Simulation summary

1. monoclinic Ba₂Cd(BO₃)₂ (C2/m): r²SCAN+U ΔSCF, scaled to measurement estimated lowest 4f→5d absorption energy of Ce³⁺ 3.47 eV
2. tetragonal Ti₂Si(332) slab (I4/mcm): r2SCAN meta-GGA surface energy σ 2.40 J/m²
3. hexagonal Bi₃OSe₃ (P6₃/m), V_Bi⁰ defect: r²SCAN+rVV10 change in total cell magnetization due to one vacancy 0.00 μB
4. BaCdS2 (Pnma): r²SCAN+rVV10 mean atomic volume 26.3 Å3/atom [experimental value: volume = 26.38 Å³/atom (diffraction)]
5. perovskite calcium hafnate: HSE06 hybrid DFT minimum vertical separation between the two lowest conduction bands near the CBM (HSE06, up to 5 eV) 0.09 eV
6. LiMnAsO4 (Pnma), (010) surface: r²SCAN+U surface energy σ 0.75 J/m²
7. orthorhombic ZrIrSi(101) slab (Pnma): r2SCAN meta-GGA E_vac − E_F 3.67 eV
8. tetragonal NaNi₄Zn₈ (I4/mmm): r2SCAN meta-GGA D_calc 7.31 g cm⁻³, formation energy with respect to competing phases 13 meV atom⁻¹, cohesive energy 2.59 eV atom⁻¹, total DOS at the Fermi energy 0.37 per eV per atom
9. rhombohedral HoSbTe₃ (R3̄m): HSE06 hybrid DFT (remark: 4f levels left out) calculated E_g (direct) 1.12 eV
10. hexagonal HoNiAl (P6̄2m): r2SCAN meta-GGA bulk modulus B 103 GPa
11. La5RhSb2 (Pnma): r²SCAN+rVV10 minimum anti-site pair energy 1.13 eV
12. AgHg2InTe4 (I-42m): r²SCANh E_f -0.33 eV atom⁻¹
13. hexagonal YNi₄B (P6/mmm): r2SCAN meta-GGA E_f -0.46 eV atom⁻¹
14. tetragonal CeZnSbO (P4/nmm): r2SCAN meta-GGA E_f -1.88 eV atom⁻¹
15. Ba24RuV7O40 (Imm2): r2SCAN meta-GGA (remark: the magnetic order is undecided) magnetic moment 0.07 μB/atom
16. tetragonal Sr₂Zn₃As₂O₂ (I4/mmm): HSE06 hybrid DFT magnetic moment 0.00 μB/atom
17. rhombohedral Zr₆ON (R3̄), V_N⁰ defect: r2SCAN meta-GGA change in total cell magnetization due to one vacancy 0.00 μB
18. cubic Hg₂₇SeS₂₆ (F4̄3m): HSEsol calculated E_g 0.29 eV
19. La2I2Br (R-3m): r²SCAN+rVV10 calculated E_g 0.00 eV
20. BaFeF5 (P212121), (001) surface: r²SCAN+rVV10 (remark: about 1.3 eV more on a face of like energy) semilocal ionization energy 6.45 eV, EA (semi-local DFT) 3.87 eV
21. monoclinic Cu₂CdGeTe₃Se (Cm): the study of doping limits (r²SCAN+rVV10, against HSE06's band edges) upper limit of the Fermi level under n-type doping, measured down from the CBM 0.20 eV, Fermi-level limit for hole doping, measured upward from the top of the valence band -0.17 eV
22. monoclinic LaCuTeSe (P2₁/c): r²SCAN+rVV10 D_calc 6.86 g cm⁻³, formation energy with respect to competing phases -10 meV atom⁻¹, cohesive energy 4.79 eV atom⁻¹
23. hexagonal Ta₃Se₄ (P6₃/m): r2SCAN meta-GGA E_f -0.84 eV atom⁻¹
24. Ca8ZrTi15O40 (Cm): r²SCANh E_f -3.42 eV atom⁻¹